Calculated properties

According to hybrid DFT (HSE06), a two-dimensional crystal of zirconium selenide ZrSe2 has a calculated smallest direct gap of 1.870 eV. According to revPBE, wurtzite MgTe (-1% biaxial strain in the (0001) plane) has a calculated smallest direct gap of 2.548 eV. In the lab, unstrained MgTe (β, wurtzite, P63mc) shows a band gap of 3.49 eV (direct). According to HSE06@PBE, β-quartz GeO2 (P6222, hexagonal) (at 4 GPa) has a calculated smallest direct gap of 5.446 eV. When GeO2 (rutile, P42/mnm) at ambient pressure is measured, the optical gap is 5.35 eV (direct-allowed transition). According to r2SCAN+rVV10, Ag2TeO3 (Pma2, orthorhombic) has a calculated smallest direct gap of 2.047 eV. At the DFT (r2SCAN) level, the lithium carbide LiC (Immm, orthorhombic) shows a calculated smallest direct gap of 3.922 eV. At the DFT-LDA level, SrHF (F-43m, cubic) shows a calculated smallest direct gap of 4.380 eV. According to DFT (PBE), Rb2TlSbCl6 (Fm-3m, cubic) has a calculated smallest direct gap of 1.602 eV. According to PW91, orthorhombic BaF2 (Pnma, orthorhombic) has a calculated smallest direct gap of 7.177 eV. Experiment gives BaF2 (Fm-3m) a smallest direct gap of 11.0 eV (far-UV reflectance). At the HSE06@PBE level, K2Na2OI2 (I4/mmm, tetragonal) (at 4 GPa) shows a calculated smallest direct gap of 3.195 eV. According to HSE06@PBE, Ga2Al2SbAs3 (Fmm2, orthorhombic) (+1.8% shear strain between [001] and [010]) has a calculated smallest direct gap of 1.335 eV. According to PBEsol0, ordered Ga0.5Al0.5N (P4/mmm, tetragonal) has a calculated smallest direct gap of 4.289 eV. According to DFT (PBE), AlBN2 (Cm) (+4.5% uniaxial strain along [010], other dimensions held) has a calculated smallest direct gap of 2.919 eV. At the LAK level, InSi2VO8 (I-4m2, tetragonal) shows a calculated smallest direct gap of 1.496 eV. According to r2SCAN0, the yttrium indium nitride Y3InN4 (R-3m, rhombohedral) has a calculated smallest direct gap of 3.486 eV. At the HSEsol level, full-Heusler NbFe2Al (Fm-3m, cubic) (remark: doubtful: the step to a band edge, which was taken from another method's bands, may not hold here) shows a calculated smallest direct gap of 1.666 eV. According to DFT (r2SCAN), Li2CdSiTe4 (I-4, tetragonal) has a calculated smallest direct gap of 2.114 eV.